DFT results

crystal  symmetry  case  observed  theory  remark  result
triclinic Ag4TiGeS6  P1  -  -  LDA  doubtful  orientationally averaged effective hole mass (harmonic average) 2.256 m0
tetragonal CsK3H4  I4/mmm  (001)-plane biaxial strain: +1.6%  -  PBEsol  -  static dielectric constant 14.2
Bi3Sb2Se  P-3m1  on the lattice of Bi3Sb2Te  -  LDA  -  electronic density of states near the Fermi level (within about 0.2 eV) 0.616 states/eV per atom
cubic antiperovskite Ca3AuN  -  ε_[001] = +1.2%, uniaxial  unstrained Ca3AuN (Pm-3m): volume = 22.42 Å³/atom (diffraction)  HSE06  -  average volume per atom 22.7 Å^3/atom
Li2CaMg3Au6  Cmmm  -  -  MACE-MPA-0 (machine-learned potential)  -  bulk modulus 56 GPa
orthorhombic Zn2Hg2SSe2Te  Pmm2  -  -  r2SCAN+D3(BJ)-ATM  -  E_f -0.49 eV atom⁻¹
cubic CaAgRhH6  F-43m  ε_[001] = -1.5%, uniaxial  -  PBEsol+DMFT  -  largest long-lived d-shell local moment in the paramagnetic state 0.000 μ_B; largest instantaneous d-shell moment m_inst 1.063 μ_B
cubic Ca2AgSn  Fm-3m  -  -  r2SCAN+SOC  -  average volume per atom 26.5 Å^3/atom
hexagonal TaOsP  P-62m  -  -  HSE06  -  computed band gap 0.00 eV
tetragonal Mg2YSi2  P4/mmm  (001)-plane biaxial strain: +0.8%  -  r²SCAN  -  average volume per atom 20.4 Å^3/atom
orthorhombic BaLaAuTe3  Cmcm  -  -  HSEsol  -  computed band gap 1.34 eV
SrPd2SiAs  I4mm  -  -  PBEsol  -  electronic density of states near the Fermi level (within about 0.2 eV) 0.468 states/eV per atom; Hill shear modulus 43.94 GPa; Hill Young's modulus E_H 115.3 GPa; elastic constant C11 170.5 GPa; elastic constant C12 46.29 GPa; elastic constant C13 82.75 GPa